Computed values

CO2 (space group P42/mnm), started as P42/mnm | r²SCAN+rVV10 | bulk elastic modulus: 11 GPa; vs experiment: CO2 (I, Pa-3): bulk modulus = 6.1 GPa
Co2P (space group I4/mmm) | HSEsol | bulk elastic modulus: 278 GPa
rhombohedral MnPtTe (manganese platinum telluride) (space group R3m) | SevenNet-0 (machine-learned potential) | bulk elastic modulus: 97 GPa
monoclinic intermetallic Fe2Co3In (space group C2/m) | PET-OMat-S (machine-learned potential) | bulk elastic modulus: 148 GPa
C15 TaV2 | MACE-MPA-0 (machine-learned potential) | bulk elastic modulus: 216 GPa; vs experiment: bulk modulus = 194 GPa (resonant ultrasound spectroscopy)
cubic LiZrRhGe (lithium zirconium rhodium germanide) (space group F-43m) | PET-OMAD-S (machine-learned potential) | bulk elastic modulus: 140 GPa
monoclinic intermetallic TaCu (space group P21/m) | PET-OMat-S (machine-learned potential) | bulk elastic modulus: 173 GPa
hexagonal NaScTe2 (sodium scandium telluride) (space group P63/mmc) | LDA | bulk elastic modulus: 39 GPa
rhombohedral intermetallic Ti4Mo (space group R-3m) | PET-OMat-S (machine-learned potential) | bulk elastic modulus: 119 GPa
monoclinic intermetallic Ba5Hg (space group C2/m) | PET-OMat-S (machine-learned potential) | bulk elastic modulus: 10 GPa
TaTiN (space group P4/nmm) | r²SCAN | bulk elastic modulus: 223 GPa
monoclinic Ba2SiSSe3 (space group P21/m) | SevenNet-l3i5+D3(BJ) (machine-learned potential) | bulk elastic modulus: 31 GPa
tetragonal intermetallic Zn3Lu4Ga (space group P4/mmm) | PET-OMAD-S (machine-learned potential) | bulk elastic modulus: 75 GPa
rhombohedral Ga2PAs (space group R-3m) | GFN1-xTB (tight binding) | bulk elastic modulus: 53 GPa
Cu2ZnGaTe4 (space group Aem2) | MACE-MPA-0 (machine-learned potential) | bulk elastic modulus: 45 GPa
trigonal HfTaNbN3 (hafnium tantalum niobium nitride) (space group P3m1) | PET-OMat-S (machine-learned potential) | bulk elastic modulus: 289 GPa
triclinic CdAuF5 (cadmium gold fluoride) (space group P-1), on the lattice of CaAuF5 | SevenNet-0 (machine-learned potential) | bulk elastic modulus: 16 GPa
tetragonal La2MnPd3P4 (lanthanum manganese palladium phosphide) (space group P-4m2) | HSE06 (remark: not the ground state; doubtful) | bulk elastic modulus: 115 GPa
tetragonal intermetallic Sc5Ru4In (space group P4/mmm) | r²SCAN | bulk elastic modulus: 120 GPa
trigonal intermetallic Fe2Al3 (space group P-3m1) | LDA (remark: not the ground state; doubtful) | bulk elastic modulus: 88 GPa
rhombohedral CdSiF6 (space group R-3) | r²SCAN | bulk elastic modulus: 31 GPa
trigonal MgSnCl6 (magnesium tin chloride) (space group P312) | PBEsol | bulk elastic modulus: 35 GPa
trigonal NaMgSbCl6 (space group P312) | r²SCAN | bulk elastic modulus: 24 GPa
NaAlSiO4 (space group I-4), on the lattice of AgAlSiO4 | PBEsol | bulk elastic modulus: 60 GPa; vs experiment: NaAlSiO4 (calcium ferrite type, Pnma): bulk modulus = 220 GPa (K' = 4.1, compression to 40 GPa)
trigonal CsCaSbCl6 (space group P312) | PBEsol | bulk elastic modulus: 13 GPa
hexagonal KScTe2 (potassium scandium telluride) (space group P63/mmc) | SevenNet-0 (machine-learned potential) | bulk elastic modulus: 24 GPa
orthorhombic Al3In3P2N3Sb (space group Pmm2) | PET-OMAD-S (machine-learned potential) | bulk elastic modulus: 96 GPa
orthorhombic Mo3CAs (space group Cmcm) | r²SCAN | bulk elastic modulus: 221 GPa
orthorhombic intermetallic Fe2Co3Pt2Ni (space group Amm2) | PET-OMat-S (machine-learned potential) | bulk elastic modulus: 192 GPa
trigonal Nb2W4C3N3 (space group P3m1) | r²SCAN | bulk elastic modulus: 363 GPa
cubic Sr3ZnO4 (strontium zinc oxide) (space group Pm-3m) | MACE-MPA-0 (machine-learned potential) | bulk elastic modulus: 92 GPa
NbCo2B4 (space group Immm) | PET-OMat-S (machine-learned potential) | bulk elastic modulus: 285 GPa